Calculations on A15 PtNb3 (Pm-3n) ((111) in-plane biaxial strain of -1.5%) with r2SCAN yield a lattice constant a of 5.147 Å, a density of 11.55 g/cm³, a mean distance to the nearest neighbour of 2.645 Å, a shortest distance from Pt to its first shell of neighbours of 2.859 Å, a longest distance from Pt to its first shell of neighbours of 2.895 Å and a strain normal to the (111) plane of 1.737 %. When unstrained PtNb3 (Pm-3n) is measured, a = 5.155 Å and the density is 11.5 g/cm³.
With PBE, we obtain for Hg (C2/m) a lattice constant a of 6.187 Å and a β of the conventional cell of 104.2 °.
With PBEsol, we obtain for MoW2O9 (Cmmm) ((010) in-plane biaxial strain of +2%) a lattice constant a of 7.541 Å, a lattice constant b of 12.69 Å, a lattice constant c of 3.872 Å, a density of 5.444 g/cm³, a mean distance to the nearest neighbour of 1.913 Å and a shortest distance from W to its first shell of neighbours of 1.900 Å.
Calculations on MnHgF5 (P2_1/c) with PBE+U yield a lattice constant a of 5.187 Å, a lattice constant b of 10.27 Å, a lattice constant c of 8.212 Å and a β of the conventional cell of 99.90 °.
With PBE, we obtain for tetragonal perovskite TiPbO3 a lattice constant a of 3.842 Å, a lattice constant c of 4.761 Å, a density of 7.162 g/cm³, a mean distance to the nearest neighbour of 1.993 Å, a shortest distance from O to its first shell of neighbours of 1.747 Å and a longest distance from O to its first shell of neighbours of 1.992 Å. In experiments on TiPbO3 (P4mm), a = 3.9, c = 4.142 Å (tetragonal perovskite, 298 K, X-ray powder diffraction) and the density is 7.9 g/cm³ (single crystal).
With PBEsol, we obtain for Cd4Mg2Se3Te3 (P3m1) (at 1.5 gigapascals) a lattice constant a of 4.383 Å, a lattice constant c of 21.45 Å, a density of 5.202 g/cm³, a mean distance to the nearest neighbour of 2.648 Å, a shortest distance from Te to its first shell of neighbours of 2.717 Å and a longest distance from Te to its first shell of neighbours of 2.795 Å.
With PBE+D3(BJ), we obtain for Sb4As3I3 (C2/m) ((001) in-plane biaxial strain of +2%) a lattice constant a of 21.69 Å, a lattice constant b of 4.103 Å, a lattice constant c of 6.772 Å, a density of 6.027 g/cm³, a mean distance to the nearest neighbour of 2.815 Å and a shortest distance from Sb to its first shell of neighbours of 2.820 Å.
With PBE, we obtain for CdS (P6_3mc) a lattice constant a of 4.192 Å, a lattice constant c of 34.20 Å, a density of 4.609 g/cm³, a mean distance to the nearest neighbour of 2.566 Å, a shortest distance from S to its first shell of neighbours of 2.565 Å and a longest distance from S to its first shell of neighbours of 2.567 Å. Experiment gives CdS (wurtzite, zincblende) a density of 4.82 g/cm³ (300 K).
Calculations on Zn3Mg2O5 (I-4m2) (uniaxial [001] strain of +1.5%) with PBEsol yield a lattice constant a of 3.216 Å, a lattice constant c of 22.99 Å, a density of 4.535 g/cm³, a mean distance to the nearest neighbour of 1.974 Å, a shortest distance from Zn to its first shell of neighbours of 1.976 Å and a longest distance from Zn to its first shell of neighbours of 1.981 Å.
With PBEsol, we obtain for Ga4PBi2Sb (I-42m) (at 0.5 GPa) a lattice constant a of 6.012 Å, a lattice constant c of 12.08 Å, a density of 6.464 g/cm³, a mean distance to the nearest neighbour of 2.502 Å, a shortest distance from Bi to its first shell of neighbours of 2.689 Å and a longest distance from Bi to its first shell of neighbours of 2.689 Å.
With PBEsol, we obtain for Bi5In (P-62m) a lattice constant a of 6.020 Å, a lattice constant c of 5.648 Å, a density of 10.86 g/cm³ and a mean distance to the nearest neighbour of 3.361 Å.
Calculations on Sc2YLaO6 (Cm) with r2SCAN yield a lattice constant a of 13.47 Å, a lattice constant b of 3.473 Å, a lattice constant c of 6.425 Å, a density of 5.159 g/cm³, a mean distance to the nearest neighbour of 2.111 Å and a β of the conventional cell of 117.6 °.
Calculations on Li3N (P6/mmm) ((0001) in-plane biaxial strain of +1%) with PBEsol yield a lattice constant a of 3.645 Å, a lattice constant c of 3.846 Å, a density of 1.307 g/cm³, a mean distance to the nearest neighbour of 2.014 Å, a shortest distance from Li to its first shell of neighbours of 1.923 Å and a longest distance from Li to its first shell of neighbours of 2.105 Å. Experiment gives unstrained Li3N (hexagonal, P6/mmm) a density of 1.27 g/cm³ (298 K). Experiment gives unstrained Li3N (α, P6/mmm) a = 3.648, c = 3.875 Å.
Calculations on Y3SiN4Br (P-43m) with PBE yield a lattice constant a of 5.246 Å, a density of 4.953 g/cm³, a mean distance to the nearest neighbour of 2.126 Å, a shortest distance from Br to its first shell of neighbours of 2.623 Å and a longest distance from Br to its first shell of neighbours of 2.715 Å.
With PBEsol, we obtain for Bi2O2Se (I4/mmm) ((110) in-plane biaxial strain of +2.4%) a lattice constant a of 3.896 Å, a lattice constant c of 12.44 Å, a density of 9.310 g/cm³, a mean distance to the nearest neighbour of 2.516 Å, a shortest distance from O to its first shell of neighbours of 2.328 Å and a longest distance from O to its first shell of neighbours of 2.328 Å. Experiment gives unstrained Bi2O2Se (tetragonal layered, I4/mmm) a = 3.88, c = 12.16 Å.
Calculations on MoNbS4 (P-6m2) with PBE+D3(BJ) yield a lattice constant a of 3.224 Å, a lattice constant c of 11.95 Å, a density of 4.895 g/cm³, a mean distance to the nearest neighbour of 2.431 Å, a shortest distance from Nb to its first shell of neighbours of 2.449 Å and a longest distance from Nb to its first shell of neighbours of 2.449 Å.
Calculations on ReMo2WS8 (Pmm2) with PBE+D3(BJ) yield a lattice constant a of 3.137 Å, a lattice constant b of 12.07 Å, a lattice constant c of 5.456 Å, a density of 6.580 g/cm³, a mean distance to the nearest neighbour of 2.394 Å and a shortest distance from S to its first shell of neighbours of 2.371 Å.
With PBEsol, we obtain for GeSi9C2 (Pm) a lattice constant a of 6.269 Å, a lattice constant b of 3.553 Å, a lattice constant c of 8.771 Å, a density of 2.970 g/cm³, a mean distance to the nearest neighbour of 2.087 Å and a β of the conventional cell of 90.15 °.
With r²SCAN+D3(BJ), we obtain for CdSn3O4 (Pmm2) (at 6 GPa) a lattice constant a of 3.653 Å, a lattice constant b of 7.609 Å, a lattice constant c of 4.363 Å, a density of 7.291 g/cm³, a mean distance to the nearest neighbour of 2.145 Å and a shortest distance from Cd to its first shell of neighbours of 2.223 Å.
Calculations on NbMo3S7Se (Pm) (-1.5% biaxial strain in the (001) plane) with r²SCAN+D3(BJ) yield a lattice constant a of 5.515 Å, a lattice constant b of 3.183 Å, a lattice constant c of 12.31 Å, a density of 5.256 g/cm³, a mean distance to the nearest neighbour of 2.409 Å and a shortest distance from Mo to its first shell of neighbours of 2.391 Å.
Calculations on MnP-type CoAs with PBEsol yield a lattice constant a of 5.245 Å, a lattice constant b of 3.426 Å, a lattice constant c of 5.728 Å, a density of 8.637 g/cm³, a mean distance to the nearest neighbour of 2.280 Å and a shortest distance from Co to another atom of 2.280 Å. In experiments on it, a = 5.28 Å (orthorhombic MnP-type, 300 K, Pnma setting, powder XRD, on the paper's own axes) and the density is 8.22 g/cm³ (orthorhombic, 298 K).
With PBE, we obtain for a sheet of SnS a lattice constant a of 4.075 Å, a lattice constant b of 4.312 Å, a mean distance to the nearest neighbour of 2.591 Å and a height between the outermost atoms of 2.853 Å.
Calculations on MoWN2 (P-3m1) ((0001) in-plane biaxial strain of +3%) with PBE yield a lattice constant a of 2.945 Å, a lattice constant c of 5.647 Å, a density of 12.05 g/cm³, a mean distance to the nearest neighbour of 2.205 Å, a shortest distance from Mo to its first shell of neighbours of 2.220 Å and a longest distance from Mo to its first shell of neighbours of 2.220 Å.
With PBE, we obtain for FeNdErAs2 (C2/m) a lattice constant a of 10.95 Å, a lattice constant b of 4.134 Å, a lattice constant c of 10.70 Å and a β of the conventional cell of 120.5 °.